Simulation summary

## Hf3WO8 (space group Cmmm, orthorhombic)
DFT (PBE) results
a: 6.823 angstrom
unit-cell edge length b: 6.905 angstrom
unit cell dimension c: 6.342 angstrom
crystal density: 9.418 g cm⁻³
⟨d_NN⟩: 2.055 angstrom
shortest bond length from Hf to its first coordination sphere: 2.073 angstrom

## CuSbOSe (space group R3m, rhombohedral), at 4 GPa
PBE0 results
computed direct gap E_g,dir: 2.591 eV

## ordered W0.5Mo0.5S1.75Se0.25, atomically thin sheet, +2% biaxial strain in its plane
PET-OMat-S (machine-learned potential) results
E_strain: 11.01 meV per atom
average in-plane stress σ_2D (+ tensile, − compressive): 2.895 N/m

## SrFe2HfO6 (space group R32, rhombohedral)
DFT (PBE) results
remark: not the ground state
average DOS within approximately ±0.2 eV of the Fermi level: 0.471 states/eV per atom
spin polarization near E_F: -67.14 %
maximum site-projected spin moment: 2.684 μB

## InGaS3 (space group R32, rhombohedral), +1.6% biaxial strain in the (0001) plane, other dimensions held
DFT (PBEsol) results
E_strain: 6.521 meV per atom
mean biaxial stress (tension positive): 3.256 GPa

## Fe2Co2Pt3 (space group I4mm, tetragonal)
PET-OMat-S (machine-learned potential) results
average volume per atom: 13.3 Å^3/atom

## CaCdCl4, atomically thin sheet
vdW-DF results
valence band maximum below the vacuum level: 8.12 eV

## KNO3 (space group R3m)
DFT (PBE) results
lowest q = 0 optical phonon frequency ν_opt (minus sign if imaginary): 68.93 cm^-1
mean high-frequency relative permittivity: 2.133
long-wavelength refractive index n_∞ averaged over polarisation directions: 1.460
birefringence (n_e − n_o): -0.202
measured: KNO3 (Pnma): refractive index = 1.335 (at 589 nm, lower of two listed indices); KNO3 (niter, Pnma): size of the birefringence = 0.172 (single crystal, at 589 nm)

## NaMo6Se8 (space group R-3), -1.2% biaxial strain in the (0001) plane
DFT (PBEsol) results
average DOS within approximately ±0.4 eV of the Fermi level: 0.541 states/eV per atom
E_strain: 1.881 meV per atom
mean biaxial stress (tension positive): -1.155 GPa

## Sn2GeSiO8 (space group I-4)
DFT-LDA results
remark: doubtful
orientationally averaged effective hole mass (harmonic average): 8.396 m₀

## Mn3AgN (space group P-4m2), +2% biaxial strain in the (001) plane
r2SCAN meta-GGA results
average DOS within approximately ±0.4 eV of the Fermi level: 0.540 states/eV per atom
maximum site-projected spin moment: 3.615 μB
measured: unstrained Mn3AgN (Pm-3m): ordered moment = 3.1 μB (for Mn)

## In2SeS, sheet
DFT-LDA results
lowest q = 0 optical phonon frequency ν_opt (minus sign if imaginary): 40.23 cm^-1

## ScGa2Al3N6 (space group C2/m, monoclinic)
SevenNet-0 (machine-learned potential) results
E_form: -0.98 eV atom⁻¹

## SnGeSi2O8 (space group Pmmm)
DFT (PBEsol) results
maximum distance from Si to its first-shell neighbors: 1.939 angstrom

## W2VGe2Si4 (space group C2/m, monoclinic)
PET-OMAD-S (machine-learned potential) results
lowest q = 0 optical phonon frequency ν_opt (minus sign if imaginary): 145.4 cm^-1

## AlTa3Co8 (space group P3m1, trigonal)
DFT-LDA results
crystal density: 12.32 g cm⁻³
⟨d_NN⟩: 2.418 angstrom
a: 4.635 angstrom
unit cell dimension c: 7.544 angstrom
Al-site bond length averaged over the 16 nearest neighbours: 2.732 angstrom

## TiPdGe2 (space group Pmn2_1, orthorhombic)
DFT (PBE) results
average DOS within approximately ±0.2 eV of the Fermi level: 0.392 states/eV per atom

## VWN (space group Cm, monoclinic)
PET-MAD-S 1.6 (machine-learned potential) results
G_VRH: 98.92 GPa
E_Hill: 266.2 GPa
ν (Hill average): 0.346
longitudinal sound velocity v_l (polycrystalline): 5.845 km s⁻¹
aggregate shear-wave velocity V_S: 2.839 km s⁻¹
Debye temperature Θ_D from the average sound velocity: 424.2 K

## InLiO (space group P4/mmm, tetragonal), at 2.5 GPa
PET-MAD-S 1.6 (machine-learned potential) results
average volume per atom: 12.8 Å^3/atom

## Tb2Fe14Ga3C2 (space group C2/m)
DFT (PBE) results
average volume per atom: 12.8 Å^3/atom

## Ir7Pt (space group Cmmm, orthorhombic), -1.2% biaxial strain in the (010) plane
DFT (PBEsol) results
computed bandgap energy: 0.00 eV

## Ba2SrZr3O9 (space group P4/mmm, tetragonal)
rigid-ion Morse (force field) results
average volume per atom: 14.6 Å^3/atom

## umangite (Cu3Se2)
DFT (PBEsol) results
average volume per atom: 16.9 Å^3/atom
measured: volume = 17.54 Å³/atom (diffraction)

## ordered ZnGa0.5Al1.5O4 (space group Cm, monoclinic), +2.4% biaxial strain in the (100) plane, other dimensions held
DFT (PBEsol) results
remark: doubtful
orientationally averaged effective hole mass (harmonic average): 1.442 m₀